compound & symmetry & case & functional & average volume per atom [Å^3/atom] & experimental value \\
\hline
Pt3PdGeSi3 & Pm & - & SevenNet-0 (machine-learned potential) & 15.7 & - \\
Mg2AsI & R3m, rhombohedral & -1.5% biaxial strain in the (0001) plane & DFT-LDA & 29.8 & - \\
GeSi3O8 & Immm & at 6 GPa & MACE-MPA-0 (machine-learned potential) & 8.3 & - \\
Ga4PAs3 & R3m & -4.5% uniaxial strain along [0001] & GFN1-xTB (tight binding) & 23.0 & - \\
Al3AsSb2 & P3m1, trigonal & - & GGA-PBEsol & 27.1 & - \\
NaLiS2 & P3m1, trigonal & -0.75% biaxial strain in the (0001) plane & PET-OMat-S (machine-learned potential) & 19.5 & - \\
Pb2SnTiO6 & P4/mmm, tetragonal & - & GGA-PBE & 13.4 & - \\
cubic germanium monosulfide & Fm-3m, cubic & - & r²SCAN & 19.5 & GeS (Pnma): volume = 20.54 Å³/atom (diffraction) \\
CdZn2O3 & Imm2, orthorhombic & - & r²SCAN & 13.1 & - \\
Fe3CoNi & R3m, rhombohedral & at 1.5 GPa & MACE-MPA-0 (machine-learned potential) & 11.6 & - \\
Li2PtGa & F-43m, cubic & -1.5% biaxial strain in the (110) plane & GGA-PBEsol & 13.3 & unstrained Li2PtGa (F-43m): volume = 13.97 Å³/atom (diffraction) \\
CuZnO2 & R3m, rhombohedral & - & SevenNet-0 (machine-learned potential) & 12.1 & - \\